DFT results

ScYAlN3 [#156] was studied in GGA-PBE, where its computed lowest direct bandgap equals 1.528 eV.
As measured, MoTe2 (P63/mmc) has a smallest direct gap of 1.06 eV (roughly, as the A exciton's energy, at an unstated temperature, by spectroscopic ellipsometry, on exfoliated multilayer flakes). Within rVV10, 3R-molybdenum ditelluride is found to have a computed lowest direct bandgap of 0.992 eV.
As measured, WS2 (P63/mmc) has a band gap of 1.4 eV (2H, bulk, indirect). Within PBE0, tungstenite (tungsten disulphide) [#194] is found to have a computed bandgap of 2.27 eV.
Hf2CuAl [P3m1] was studied in SevenNet-0 (machine-learned potential) (remark: without LO-TO splitting), where its ω_max(Γ) equals 270 cm⁻¹.
Measurements on unstrained SiP2O7 (P21/c) find a volume of 11.01 Å³/atom (diffraction). Within PET-OMAD-S (machine-learned potential), SiP2O7 (silicon pyrophosphate) [#176] (biaxial ε∥ = +1%, (0001) plane) is found to have an average volume per atom of 12.0 Å³/atom.
Na2NiO2 [#139] was studied in AM05, where its largest atomic spin magnetic moment equals 1.316 Bohr magnetons, its hole effective mass mh* harmonically averaged over directions equals 2.471 m_e, its shear modulus (VRH average) equals 8.10 GPa, its VRH Young's modulus equals 22.37 GPa, its VRH Poisson's ratio equals 0.382 and its isotropic aggregate VP equals 4.212 km/s.
Within HSEsol, PbTiO3 [Amm2] is found to have a computed lowest direct bandgap of 3.437 eV.
When CoTi (Pm-3m) is measured, the formation enthalpy is -82.6 kJ/mol, or -0.428 eV/atom (298 K, direct synthesis calorimetry). CoTi [#221] was studied in GGA-PBE, where its formation energy equals -0.39 eV atom⁻¹.
SnSi7C8 [#156] was studied in GFN1-xTB (tight binding), where its softest optical mode frequency at q = 0 (negative if unstable) equals 67.96 cm⁻¹.
Within GGA-PBE, Ta3Ni2Si [Fd-3m] (remark: doubtful: the average over energy may be far from the value at the Fermi level itself, and can even change the other way) is found to have a density of states within about 0.4 eV of the Fermi energy of 0.835 states/eV per atom.
Li4SrSe2I2 [#123] was studied in HSE06@PBE, where its computed lowest direct bandgap equals 3.093 eV.
MnFeCoNi [#10] (biaxial ε∥ = -2.25%, (001) plane) was studied in GGA-PBE, where its density of states within about 0.2 eV of the Fermi energy equals 1.515 states/eV per atom, its Fermi velocity averaged over the Fermi surface equals 2.250 10⁵ m/s, its spin polarisation in the vicinity of the Fermi level equals 8.65 %, its largest atomic spin magnetic moment equals 1.924 Bohr magnetons and its average of the two in-plane principal stresses (tension taken as positive) equals -8.608 GPa.
NbWMo5 [#42] (+0.8% strain applied along the [001] axis) was studied in GGA-PBEsol, where its longest W bond length in the first coordination shell equals 2.727 Å and its mean lateral strain ε_lat equals -0.252 %.
Within PBE+D3, B4NP3 [#25] (remark: doubtful: it includes the strain energy of another functional's geometry) is found to have a formation energy of -0.42 eV atom⁻¹.
Within SevenNet-l3i5+D3(BJ) (machine-learned potential), Sn3GeSi2N8 [#6] (biaxial ε∥ = +1.5%, (100) plane) is found to have an energy difference ΔE with respect to the unstrained lattice of 3.057 meV per atom and an average of the two in-plane principal stresses (tension taken as positive) of 2.343 GPa.
Within GGA-PBEsol, VFeC [#156] (P = 4 GPa) is found to have a lattice parameter along the a axis of 2.846 Å, a lattice parameter c of 4.124 Å, a mass density of 6.817 g/cm3, a mean nearest-neighbour (NN) spacing of 1.920 Å, a minimum distance from V to its nearest neighbors of 1.991 Å and a longest V bond length in the first coordination shell of 1.991 Å.